When Heusler TiCo2Al [Fm-3m] (+3.6% biaxial strain in the (001) plane, other dimensions held) is calculated with PBEsol, the net magnetic moment μ is 0.25 μB per atom. In experiments on unstrained TiCo2Al (L2_1, Fm-3m), the saturation moment per atom is 0.177 μB.
When ordered Cd₀.₇₅Zn₀.₂₅S₀.₇₅Te₀.₂₅ [#156] is calculated with LDA (remark: doubtful: it includes the strain energy of another functional's geometry), the formation energy per atom is -0.55 eV/atom.
When MgCd4O5 [I-4] (-2.25% uniaxial strain along [001], other dimensions held) is calculated with MACE-MPA-0 (machine-learned potential), the energy relative to the unstrained structure is 2.859 meV/atom and the uniaxial stress (tension positive) is -2.574 GPa.
When La₂ScSn₂ [#71] is calculated with PBEsol, the bulk elastic modulus is 62 GPa.
When Ag10InSn [C2/m] (+3% biaxial strain in the (001) plane) is calculated with PET-OMat-S (machine-learned potential), the energy relative to the unstrained structure is 2.833 meV/atom and the half-trace of the in-plane stress tensor (compression negative) is 0.641 GPa.
When LaAuSe2 [Pnnm] (-4.5% biaxial strain in the (010) plane, other dimensions held) is calculated with MN15, the calculated VBM–CBM gap is 3.27 eV.
When K₃Mg₂BiO₆ [#12] is calculated with MACE-MPA-0 (machine-learned potential), the formation energy per atom is -1.85 eV/atom.
We ran HSE03 on CrB₃ [#166] (same cell size and shape as WB₃) (remark: doubtful: the average over energy may be far from the value at the Fermi level itself, and can even change the other way) and found that its electronic density of states near the Fermi level (within about 0.2 eV) is 0.211 states/eV per atom.
We ran HSE06 on Cs3Bi2Br9 [P-3m1] (-3% biaxial strain in the (0001) plane) and found that its volume per atom is 39.6 Å^3/atom. In the lab, unstrained Cs3Bi2Br9 (P-3m1) shows a volume of 38.79 Å³/atom (diffraction).
We ran HSE06 on HfMoSe₃Te [#156] and found that its calculated VBM–CBM gap is 0.00 eV.
When CsRbCa2As2 [P4mm] is calculated with PBEsol, the volume per atom is 34.9 Å^3/atom.
We ran r²SCAN+D3(BJ)-ATM on CsVOBr₂Cl₂ [#5] (remark: doubtful) and found that its average electronic part of the relative permittivity is 3.313 and its long-wavelength index of refraction (isotropic average) is 1.820.